With r2SCAN meta-GGA, we obtain for LuBrI2 (P21/m) a static εr of 6.3.

With SG4, we obtain for GaYCO (R-3m, no. 166) an electron effective mass m* of 0.53 mₑ.

With r2SCAN meta-GGA, we obtain for Ta4ZrNbW2Co4 (Amm2) (-0.75% biaxial strain in the (001) plane) a softest optical mode frequency at q = 0 (negative if unstable) of 83.45 1/cm.

Calculations on FeP (I41md, no. 109) with CHGNet 0.3.0 (machine-learned potential) yield a volume per atom of 11.4 Å3/atom. Measurements on FeP (Pna21) find a volume of 11.65 Å³/atom (diffraction).

With HSE12s, we obtain for MgCu2SiS4 (Pc, no. 7) a calculated bandgap of 3.48 eV. Measurements on MgCu2SiS4 (orthorhombic, Pmn21) find a band gap of 3.2 eV.

With TASK, we obtain for tetragonal perovskite TiPbO3 (+3% biaxial strain in the (100) plane) a calculated Eg^dir of 3.762 eV.

With HSE06 hybrid DFT, we obtain for Ni4ZrHf2Sb4 (I-42m, no. 121) a length of lattice vector a of 6.039 angstrom, a c of 11.92 angstrom, a ρ of 8.938 g/cc, an average nearest-neighbor distance ⟨dNN⟩ of 2.580 angstrom and an average bond length from Hf to its 4 closest atoms of 2.578 angstrom.

Calculations on Ga4PAs2Sb (P-4m2, no. 115) with GFN1-xTB (tight binding) yield a softest optical mode frequency at q = 0 (negative if unstable) of 34.86 1/cm.

Calculations on Sn2Pd (Fm-3m, no. 225) (-1.5% uniaxial strain along [001]) with r2SCAN meta-GGA yield a mean density of states in a window of roughly ±0.2 eV centred on EF of 0.356 states/eV per atom, an average electron speed at the Fermi level of 10.17 10⁵ m/s, a strain energy Es of 0.717 meV per atom and an axial stress under uniaxial loading (tensile positive) of -0.831 GPa.

With HSE06 hybrid DFT, we obtain for VTa5 (P4/mmm, no. 123) (+1.5% uniaxial strain along [110]) (remark: without LO-TO splitting) a top zone-centre optical mode of 215 1/cm.

With r2SCAN meta-GGA, we obtain for IrTiGeSi (P4mm, no. 99) (on the lattice of RuIrGeSi) an average nearest-neighbor distance ⟨dNN⟩ of 2.561 angstrom and a mean bond length between the Ti site and its 13 nearest neighbours of 2.753 angstrom.

Calculations on ZrTaAlC (P-6m2) with r2SCAN meta-GGA yield a ρ of 8.268 g/cc, an average nearest-neighbor distance ⟨dNN⟩ of 2.400 angstrom, a length of lattice vector a of 3.180 angstrom, a c of 14.27 angstrom and a mean bond length between the Zr site and its 3 nearest neighbours of 2.279 angstrom.